Al$_3$Cu$_4$Te$_7$ (Imm2) by r2SCAN meta-GGA -> net magnetization 0.0 μ_B/atom
Cs4La7Th5Ge10Se14 (P3m1) by r2SCAN meta-GGA -> ΔE$_f$ -1.5 eV per atom
Ag$_2$BaS$_4$Sn (I222) by r2SCAN meta-GGA -> average volume per atom 25 Å³/atom [experimental value: volume 24.78 Å³/atom (diffraction)]
ilmenite-type lithium metaniobate by r2SCAN meta-GGA -> net magnetization 0.0 μ_B/atom
beryllium silicon nitride (P4$_1$2$_1$2) by a calculation of effective masses (r²SCAN on HSE06's structure, without spin-orbit coupling) -> energy separation to the next band at the valence band maximum 0.44 eV
MnGa15As15Te (R3m), (10-11) surface by r2SCAN meta-GGA -> E$_{surf}$ 0.7 J/m^2
Co$_4$Fe$_5$ (I4/mmm), (110) surface plane by r2SCAN meta-GGA -> workfunction 4.9 eV
BaCuFTe (P4/nmm) by r2SCAN meta-GGA -> average volume per atom 23 Å³/atom
Sc2Ti3N6 (C2/m) by r2SCAN meta-GGA -> average volume per atom 11 Å³/atom
MgN$_4$ScTa$_2$ (P$\bar{3}$m1), (10$\bar{1}$2) surface plane by r2SCAN meta-GGA -> workfunction 4.2 eV
B$_7$Cu$_{16}$HIn$_8$PbSe$_{31}$ (P1) by r²SCANh -> ΔE$_f$ -0.4 eV per atom
Bi$_3$La$_{12}$PdSe$_8$ (C2/m) by RPBE -> N adsorption energy (RPBE) -0.74 eV